- diniobium carbide (Nb2C) (Pbcn), (110) face: DFT-r2SCAN work function 3.04 eV
- Y2GaGe2 (Immm): optB86b-vdW calculated band gap 0.00 eV
- ZrTi2Ni (Cmcm), (021) surface, no spin: DFT-r2SCAN surface energy 2.13 J/m²
- Li2CeAs2 (P-3m1): DFT-r2SCAN lattice thermal conductivity along a at 300 K by the Boltzmann equation in r2SCAN 13.87 W/(m K), lattice thermal conductivity along b at 300 K by the Boltzmann equation in r2SCAN 13.87 W/(m K), lattice thermal conductivity along c at 300 K by the Boltzmann equation in r2SCAN 7.04 W/(m K), free path beyond which half of the heat is carried at 300 K by the Boltzmann equation in r2SCAN 61.3 nm, mean lattice thermal conductivity with one isotope of each element at 300 K by the Boltzmann equation in r2SCAN 11.66 W/(m K), share of the heat-carrying phonons' scattering that is by four-phonon collisions at 300 K by the Boltzmann equation in r2SCAN 10.1 %
- otavite (cadmium carbonate) (R-3c): an optimally tuned hybrid (PBE-based) tuned share of exact exchange at short range 31.7 %, spread of the Wannier function that it's tuned on 2.27 Å²
- Ir1 Pt1 (R-3m): r2SCAN+D4 formation energy 0.03 eV per atom
- Ir2 La3 O1 (C2/c): r2SCAN, intrinsic part, bands filled at 300 K spin Hall conductivity in r2SCAN with the spin along its own flow 161 ħ/e S/cm, spin Hall conductivity in r2SCAN 123 ħ/e S/cm
- ordered In0.75Ga0.25Sb (I-42m): HSE06+D3 magnetic moment 0.00 μB per atom
- Sc6Ir7Ga16 (Fm-3m): DFT-r2SCAN bulk modulus 145 GPa
- SC16 gallium arsenide: G₀W₀@HSE06 with spin-orbit coupling inversion energy by G0W0 (negative if inverted) -0.02 eV, margin of the class by G0W0 0.02 eV
- zinc-blende aluminum phosphide, (110) face: DFT-r2SCAN ionization energy 5.96 eV
- Sr4BiNTe (I4mm): r2SCAN+rVV10, harmonic lowest optical phonon at Γ (negative if imaginary) by r2SCAN 60 cm⁻¹, highest phonon at Γ without the LO shift by r2SCAN 317 cm⁻¹, lowest phonon among the waves that double the cell (negative if imaginary) by r2SCAN 26 cm⁻¹, most imaginary phonon (negative, or 0 if there is none) by r2SCAN 0 cm⁻¹, top of the phonon spectrum by r2SCAN 437 cm⁻¹, mean phonon frequency by r2SCAN 133 cm⁻¹
- Co1 Mn1 P2 (Pmc2_1): r2SCAN, harmonic lowest optical phonon at Γ (negative if imaginary) by r2SCAN 158 cm⁻¹, highest phonon at Γ without the LO shift by r2SCAN 421 cm⁻¹, lowest phonon among the waves that double the cell (negative if imaginary) by r2SCAN 118 cm⁻¹, most imaginary phonon (negative, or 0 if there is none) by r2SCAN 0 cm⁻¹, top of the phonon spectrum by r2SCAN 444 cm⁻¹, mean phonon frequency by r2SCAN 278 cm⁻¹
- B2 Re1 Ta2 (P4/mbm), (301) face: DFT-r2SCAN work function 4.44 eV
- ordered GeTe0.5Se0.5 (R-3m): Meep, on r2SCAN with the gap of HSE06 wire-grid extinction ratio at 248 nm 16.4 dB, wire-grid transmittance at 248 nm 52 %
- ordered ZnSe0.8S0.2 (I-4), temperature: 300: DFT-r2SCAN lattice thermal conductivity in its best direction at 300 K by the Boltzmann equation in r2SCAN 16.10 W/(m K), mean lattice thermal conductivity with one isotope of each element at 300 K by the Boltzmann equation in r2SCAN 16.46 W/(m K), share of the heat-carrying phonons' scattering that is by four-phonon collisions at 300 K by the Boltzmann equation in r2SCAN 12.8 %, free path beyond which half of the heat is carried at 300 K by the Boltzmann equation in r2SCAN 253.4 nm, lattice thermal conductivity along a at 300 K by the Boltzmann equation in r2SCAN 16.10 W/(m K), lattice thermal conductivity along b at 300 K by the Boltzmann equation in r2SCAN 16.10 W/(m K)
- TaVB3 (Cmcm): DFT-r2SCAN formation energy -0.81 eV per atom
- Ta2MnB2 (P4/mbm): r2SCAN+rVV10 formation energy -0.72 eV per atom
- B1 Ca3 O3 P1 (P6_3/mmc): derived from AMSET without the carriers' screening of phonons (r2SCAN's bands fitted to HSE06's, with spin-orbit coupling), and from the phonons' Boltzmann equation (r2SCAN) peak figure of merit with electrons at 600 K for the lattice scaled from 300 K 0.1728
- Co5 Fe2 Ge1 (Pbam): DFT-r2SCAN bulk modulus 187 GPa
- Ba3AsP2 (P-62m), (10-11) surface: r2SCAN+rVV10 (remark: may be polar) surface energy 0.72 J/m²
- Y5Pb3 (P63/mcm): DFT-r2SCAN (remark: the magnetic order is undecided) largest atomic moment 0.06 μB, magnetisation 0.02 T, size of the spin polarisation at Fermi level 3 %, lead of parallel spins over the best other order 0.0 meV per magnetic atom
- Ba2Hf7O16 (R-3): PBE0 static dielectric constant 18.6
- C2 Nb1 Sc1 (R-3m): DFT-r2SCAN bulk modulus 235 GPa
- Ta4Nb4Ru (R3): r2SCAN+rVV10 magnetic moment 0.00 μB per atom
- double perovskite Ba2NiMoO6: r2SCAN+U volume 13.1 Å³ per atom; vs expt.: volume 13.03 Å³/atom (diffraction)
- RuBe2 (P63/mmc): DFT-r2SCAN shear modulus 137 GPa, Young's modulus 338 GPa
- stannite-type Cu2HgSnSe4: r2SCAN, with independent particles film's extinction coefficient k at 365 nm 1.19, film's refractive index n at 365 nm 3.04
- magnesium germanium arsenide (MgGeAs2) (I-42d): HSE06 with spin-orbit coupling where it matters, at 300 K density-of-states mass of the electrons in HSE06 0.11 mₑ
- Bi3 Pt2 Sn1 (R-3): r2SCAN+rVV10, from the optical spectrum plasma energy of the free electrons 2.95 eV
- O2 Pd1 Rb3 (P4_12_12): DFT-r2SCAN (remark: the magnetic order is undecided) largest atomic moment 0.46 μB, magnetisation 0.08 T, lead of parallel spins over the best other order 0.0 meV per magnetic atom
- HgBiP (P3m1): optB86b-vdW magnetic moment 0.00 μB per atom